Crystal & Space group & Method & Computed band-gap energy [eV] & experiment \\
\hline
SnPdK$_2$S$_4$ & #140 & DFT-HSE06 & 2.47 & - \\
AgLiCs$_2$Te$_2$ & #115 & HSE06+D3 & 2.12 & - \\
AlLiGe$_2$P$_4$ & #7 & DFT-r2SCAN & 1.41 & - \\
Co$_2$Lu$_2$O$_7$ & #227 & DFT-HSE06 & 2.18 & - \\
Be$_2$SiC$_2$ & #73 & DFT-r2SCAN & 1.23 & - \\
Os$_7$Si$_8$ & #146 & DFT-r2SCAN & 0.00 & - \\
Sc$_3$TlS$_5$ & #12 & DFT-HSE06 & 2.42 & - \\
Sr3BN3 & P4/mmm & DFT-HSE06 & 1.34 & - \\
CuBiCl$_4$ & #88 & DFT-HSE06 & 2.68 & - \\
AgGaO2 & Pna21 & DFT-HSE06 & 1.86 & band gap = 2.18 eV (β, cristobalite structure) \\
Hf$_3$MgN$_4$ & #221 & DFT-HSE06 & 0.00 & - \\
H$_6$Si$_4$O$_5$ & #150 & DFT-HSE06 & 6.53 & - \\
ReW$_5$TaSc$_2$ & #107 & DFT-r2SCAN & 0.00 & - \\
alpha-Gd$_2$S$_3$ & - & DFT-HSE06 & 1.53 & Gd2S3 (phase not stated): band gap = 2.55 eV \\
PdBaSe$_2$ & #63 & r²SCANh & 1.02 & - \\
ZnCd$_3$O$_4$ & #155 & DFT-HSE06 & 1.71 & ZnCd3O4 (alloy, Fm-3m): optical gap = 2.8 eV \\